DFT results

crystal  space group  lab value  functional  V/N [Å³/atom]
Cs3AgPb2Br9  P-3m1, No. 164  -  r2SCAN+rVV10  37
CuNi2Mn3(PO4)6  P1  -  r2SCAN+U  11
Cr6CN3  P1  -  r2SCAN meta-GGA  10
Mg3IrCu  Cmcm, No. 63  -  r2SCAN meta-GGA  16
Nd2Zn5Pb  Cmcm, No. 63  volume = 21.12 Å³/atom (200 K, diffraction)  r2SCAN meta-GGA  21
KYZnBr6  P-31c, No. 163  -  r2SCAN+rVV10  33
Lu8CoIn3  P63mc, No. 186  -  r2SCAN meta-GGA  25
TlCuZrTe2S  Cmcm  -  r2SCAN+rVV10  25